DFT results

We ran optB86b-vdW on nitrosyl fluoroborate [Cm] and found that its volume is 13.1 Å³ per atom.
When GaSc [Pm-3m] is calculated with r2SCAN, the magnetic moment is 0.00 μB per atom.
When BaMgS4Sn [I-4] is calculated with r2SCAN, averaged at 300 K, the mean hole mass is 1.36 mₑ.
We ran PBEsol on HPbZr2 [I4/mcm] and found that its magnetic moment is 0.00 μB per atom.
We ran PBEsol on AlSi2Y [P-3m1] and found that its volume is 19.2 Å³ per atom.
We ran r2SCAN on O12P3RbTi2 [R-3c] and found that its volume is 13.2 Å³ per atom. Experimentally, it has a volume of 12.97 Å³/atom (295 K, diffraction).
We ran r2SCAN on CaO4Pt3 [Pm-3n] and found that its spin polarisation of the current, negative for the minority spin is 0.0 %, its lowest plasma frequency of any direction is 1.73 eV, its highest plasma frequency of any direction is 1.73 eV, its resistivity times mean free path is 62.8 10⁻¹⁶ Ω m², its resistivity times mean free path, along the best axis is 62.8 10⁻¹⁶ Ω m² and its resistivity times mean free path, along the worst axis is 62.8 10⁻¹⁶ Ω m².
We ran r2SCAN+rVV10 on Cl4CuLi3 [I4/mmm] and found that its density is 2.88 g/cm³, its energy above competing phases is 49 meV/atom and its cohesive energy is 3.48 eV/atom.
When L12 ScAl3 [Pm-3m] is calculated with r2SCAN, for the best-conducting or the mean polarisation, the energy of the lowest plasmon for the best-conducting or the mean polarisation is 15.51 eV.
When BaHg2Na5 [P4/mmm] is calculated with r2SCAN+rVV10, from the Fermi surface, the mean plasma frequency is 4.05 eV.
When tin(II) tetraborate [Pmn2_1] is calculated with HSE06, the calculated least direct gap is 5.46 eV.
When SrMg2SiH2 [P-3m1] is calculated with r2SCAN, the magnetic moment is 0.00 μB per atom.
We ran r2SCAN+rVV10 on vanadium dihydride [I4/mmm] and found that its volume is 6.5 Å³ per atom. Experiment gives VH2 (Fm-3m) a volume of 6.49 Å³/atom (diffraction).
We ran r2SCAN on magnesium molybdate [P-43m] and found that its magnetic moment is 0.00 μB per atom.
When KNaRhH5 [Ama2] is calculated with r2SCAN, the volume is 14.0 Å³ per atom.
We ran r2SCAN+rVV10 on cubic Cl6Cs2NaSb and found that its density-of-states mass of the electrons is 1.63 mₑ, its electron mass in the lightest direction is 0.63 mₑ, its electron mass in the heaviest direction is 0.63 mₑ, its electrons' distance to the next band at their edge is 1.00 eV, its density-of-states mass of the holes is 8.39 mₑ and its hole mass in the lightest direction is 2.48 mₑ.
When Pb(SCN)Cl [P-1] (start: r²SCAN) is calculated with GW (G0W0@r2SCAN), the calculated band gap is 4.40 eV.
We ran r2SCAN on AsSTh2 [R-3m] and found that its density is 9.38 g/cm³, its energy above competing phases is 1 meV/atom, its cohesive energy is 6.25 eV/atom and its states at Fermi level is 0.65 per eV per atom.
When germanium(II) fluoride [P2_12_12_1] is calculated with r2SCAN+rVV10, the highest vibration at Γ, without the longitudinal shift is 549 cm⁻¹, the strongest Raman line between 120 and 400 cm⁻¹ is 149 cm⁻¹, the scattering efficiency of the strongest Raman line between 120 and 400 cm⁻¹ is 27.5 10⁻⁹ per cm and steradian, the scattering efficiency of all the Raman lines between 120 and 400 cm⁻¹, longitudinal ones aside is 144.2 10⁻⁹ per cm and steradian and the share of the strongest Raman line between 120 and 400 cm⁻¹ in the spectrum's area is 9 %.
We ran PBEsol, Reuss's bound at 300 K on In2Ni [I4/mcm] and found that its Reuss bulk modulus at 300 K by PBEsol is 81.4 GPa.
When AgS2Y [I4_1/amd] is calculated with a calculation of effective masses (r2SCAN on HSE06's structure, without spin-orbit coupling), the hole mass in the lightest direction is 0.43 mₑ, the hole mass in the heaviest direction is 3.13 mₑ, the holes' distance to the next band at their edge is 0.00 eV, the electrons' least distance to the next band, among the states near their edge is 0.39 eV and the holes' least distance to the next band, among the states near their edge is 0.00 eV.
We ran r2SCAN+rVV10 on I4La3Na [P-3m1] and found that its density is 6.06 g/cm³ and its cohesive energy is 3.75 eV/atom.
We ran r2SCAN on H4Na2O7Te2 [P-1] and found that its formation energy is -1.30 eV per atom.
We ran DD-r2SCANH with spin-orbit coupling on strontium magnesium tungstate [I4/m] and found that its calculated band gap is 5.46 eV. Experiment gives it an optical gap of 3.6 eV (onset of absorption, approximate).
When ReTa2Tc [Fm-3m] is calculated with r2SCAN, the magnetic moment is 0.00 μB per atom.
We ran r2SCAN+rVV10 on Cs2Mg(SeO3)2 [R-3m] and found that its volume is 17.1 Å³ per atom.
When Cu2KSi2 [I4/mmm] is calculated with r2SCAN, the density is 4.23 g/cm³, the cohesive energy is 3.52 eV/atom and the states at Fermi level is 0.433 per eV per atom.
When elemental iodine [Immm] (no spin) is calculated with r2SCAN+D4, the calculated band gap is 0.00 eV. When I (Cmce) is measured, the band gap is 1.3 eV.
When AgNaS4Y2 [R-3m] is calculated with r2SCAN, the hole mass in the heaviest direction is 1.43 mₑ, the holes' distance to the next band at their edge is 0.00 eV and the complexity factor of the holes is 8.0.
When BBiF6 [P2_1] is calculated with r2SCAN+rVV10, the lowest optical vibration is 34 cm⁻¹, the highest vibration at Γ, with the longitudinal shift is 1215 cm⁻¹, the total width of the hyperbolic ranges is 532 cm⁻¹ and the lowest polar vibration is 73 cm⁻¹.
We ran r2SCAN on AsHfLiSi [P4/nmm] and found that its phonon-limited resistivity at 300 K along the best direction in r2SCAN is 11.73 μΩ cm, its ratio of the highest to the lowest resistivity by direction in r2SCAN is 6.62, its phonon-limited resistivity at 77 K by Ziman's formula in r2SCAN is 1.65 μΩ cm, its rise of the phonon-limited resistivity with temperature at 300 K in r2SCAN is 0.40 % per K, its Drude lifetime of the electrons at 300 K in r2SCAN is 23.0 fs and its plasma energy in r2SCAN is 3.60 eV.
When Ga2InLuO6 [P-1] is calculated with r2SCAN, the density is 6.90 g/cm³.